Within DFT (PBEsol), Hf2CSi in P63/mmc is found to have a length of lattice vector a of 3.239 Å and a cell length c of 13.34 Å. Within DFT (r2SCAN), MgZn3O4 in Cmcm, orthorhombic is found to have a length of lattice vector a of 7.796 Å, a cell length b of 7.785 Å and a cell length c of 6.505 Å. Within hybrid DFT (HSE06), Cs2SO3 in P-3m1 is found to have a length of lattice vector a of 6.470 Å, a cell length c of 7.943 Å, a density of 3.989 g/cm3, a mean NN distance of 2.072 Å and a mean interatomic distance between sulfur and its 3 nearest neighbouring atoms of 1.519 Å. Within DFT (r2SCAN), P substituting for As in Sc3AsS2 in C2/m (1 in 5) is found to have a length of lattice vector a of 6.482 Å, a cell length b of 11.22 Å, a cell length c of 3.746 Å, an average bond length at the dopant site (6 nearest neighbors) of 2.580 Å and a change in average atomic volume of -0.569 %. Within DFT (r2SCAN), W-site Hf (next to 4 Ta and 4 W) in Ta2W5 in R-3m, rhombohedral (1-in-20 replacement) is found to have a length of lattice vector a of 4.533 Å, a cell length c of 19.52 Å, an average bond length at the dopant site (8 nearest neighbors) of 2.817 Å and a change in average atomic volume of 0.934 %. As-site Pb in luzonite Cu3AsS4 (1-in-4 replacement) was studied in DFT (r2SCAN), where its length of lattice vector a equals 5.292 Å, its cell length c equals 10.61 Å, its average bond length at the dopant site (4 nearest neighbors) equals 2.525 Å and its change in average atomic volume equals 2.500 %. Within DFT (r2SCAN), Ba substituting for La in LaRuPdSi2 in I-4m2 (1 in 9) is found to have a length of lattice vector a of 4.148 Å, a cell length c of 10.51 Å, an average bond length at the dopant site (16 nearest neighbors) of 3.334 Å and a change in average atomic volume of 1.300 %. Li substituting for Ge in hexagonal-diamond Ge in P63/mmc (1.39% Li) was studied in DFT (r2SCAN), where its length of lattice vector a equals 3.990 Å, its cell length c equals 6.622 Å and its change in average atomic volume equals 0.030 %. O-site F in Cs4PtO4 in I4/m, tetragonal (1-in-16 replacement) was studied in DFT (r2SCAN), where its length of lattice vector a equals 8.595 Å, its cell length c equals 5.967 Å, its mean dopant–nearest-neighbour distance equals 2.198 Å and its change in average atomic volume equals 0.182 %. Zn substituting for Fe in Fe2CoPtNi8 in P2/m (1 in 4) was studied in DFT (PBEsol), where its length of lattice vector a equals 5.010 Å, its cell length b equals 3.513 Å, its cell length c equals 7.895 Å, its average bond length at the dopant site (12 nearest neighbors) equals 2.502 Å and its change in average atomic volume equals 0.326 %. SrMgIn3 in I-4m2, tetragonal was studied in DFT (r2SCAN), where its length of lattice vector a equals 4.701 Å, its cell length c equals 12.64 Å, its density equals 5.424 g/cm3, its mean NN distance equals 3.019 Å and its smallest interatomic separation equals 2.809 Å. Experimentally, it has a = 4.689, c = 12.629 Å (single crystal, single-crystal X-ray diffraction). Within DFT (r2SCAN), Be12Au in I4/mmm, tetragonal is found to have a length of lattice vector a of 7.317 Å and a cell length c of 4.268 Å.